{"compound": "Fe5B2Si", "space_group": "I4/mcm", "observed": "saturation moment per atom 1.133 μB (tetragonal Cr5B3 type, ceramic, 5 K, SQUID magnetometry)", "method": "PBEsol", "magnetic moment per atom [μ_B/atom]": 0.97}
{"compound": "Y4AuZn", "space_group": "P4/mmm", "system": "-1.2% biaxial strain in the (001) plane", "method": "r2SCAN", "lattice parameter a [angstrom]": 3.528, "lattice constant c [angstrom]": 12.79, "D_calc [g/cm3]": 6.446, "mean NN distance [angstrom]": 3.061, "smallest first-neighbour distance of zinc [angstrom]": 3.047, "longest Zn–X distance (X = first-shell neighbor) [angstrom]": 3.047}
{"compound": "RuPt2AgAl4", "space_group": "R-3m", "method": "GAM", "remark": "doubtful: it includes the strain energy of another functional's geometry", "enthalpy of formation [eV/atom]": -0.61}
{"compound": "Ga5 In2 P6 Sb1", "space_group": "R3m", "system": "biaxial ε_∥ = +1.5%, (0001) plane", "method": "PBEsol", "elastic strain energy [meV/atom]": 4.430, "⟨σ_∥⟩ (tension positive) [GPa]": 2.150}
{"compound": "As3 Cs1 Zn4", "space_group": "P4/mmm", "method": "TPSS", "remark": "doubtful: it includes the strain energy of another functional's geometry", "enthalpy of formation [eV/atom]": -0.28}
{"compound": "S3 Se1 V1 W1", "space_group": "P3m1", "system": "external pressure of 8 GPa", "method": "LDA", "magnetic moment per atom [μ_B/atom]": 0.00}
{"compound": "Gd1 O4 Y1", "space_group": "C2/m", "system": "ordered, space group C2/m, 64% unlike pairs", "method": "MACE-MPA-0 (machine-learned potential)", "transverse wave speed c_T in a polycrystalline solid [km/s]": 2.772, "elastic-constant Debye temperature T_D [K]": 389.6}
{"compound": "Hf2TiRu", "space_group": "P4/mmm", "system": "+1.5% biaxial strain in the (001) plane, other dimensions held", "method": "r2SCAN", "mean density of states in a window of roughly ±0.2 eV centred on E_F [states/eV per atom]": 1.227, "mean Fermi speed [10⁵ m/s]": 2.905, "elastic strain energy [meV/atom]": 8.568, "⟨σ_∥⟩ (tension positive) [GPa]": 5.166}
{"compound": "MoCu3S4", "space_group": "Ima2", "method": "r2SCAN", "D_calc [g/cm3]": 4.589, "mean NN distance [angstrom]": 2.229, "lattice parameter a [angstrom]": 6.891, "cell length b [angstrom]": 7.770, "lattice constant c [angstrom]": 11.21}
{"compound": "rock-salt stannous telluride", "system": "uniaxial strain ε = +0.5% along [111]", "observed": "unstrained SnTe (Fm-3m): volume 31.55 Å³/atom (diffraction)", "method": "TM", "atomic volume [Å3/atom]": 31.0}
{"compound": "Sr2Bi2O2Se3", "space_group": "C2/m", "system": "+1.5% biaxial strain in the (001) plane", "method": "HSE06", "calculated band-gap energy [eV]": 1.74}
{"compound": "FeSi", "space_group": "Pm-3m", "system": "-1% uniaxial strain along [001]", "method": "MS2", "atomic volume [Å3/atom]": 10.3}
{"compound": "copper indium selenide", "space_group": "Cmmm", "system": "ordered, space group P2/m, 67% unlike pairs", "method": "r2SCAN", "mean density of states in a window of roughly ±0.4 eV centred on E_F [states/eV per atom]": 0.368}
{"compound": "RbAlBiH", "space_group": "P3m1", "method": "MACE-MPA-0 (machine-learned potential)", "arithmetic mean of the Voigt and Reuss shear moduli [GPa]": 9.49, "Young's modulus E in the Hill approximation [GPa]": 24.70, "c11 [GPa]": 41.43, "c12 [GPa]": 15.90, "c13 [GPa]": 13.10, "c33 [GPa]": 26.11}
{"compound": "Cd3 Mg1 Se1 Te3", "space_group": "P3m1", "system": "biaxial ε_∥ = -2.4%, (0001) plane", "method": "PET-OMat-S (machine-learned potential)", "elastic strain energy [meV/atom]": 8.310, "⟨σ_∥⟩ (tension positive) [GPa]": -1.663}
{"compound": "Ga1 La1 Y3 Zn3", "space_group": "R-3m", "system": "ordered, space group R-3m, 50% unlike pairs", "method": "r2SCAN", "D_calc [g/cm3]": 5.866, "mean NN distance [angstrom]": 3.054, "lattice parameter a [angstrom]": 5.123, "lattice constant c [angstrom]": 50.18}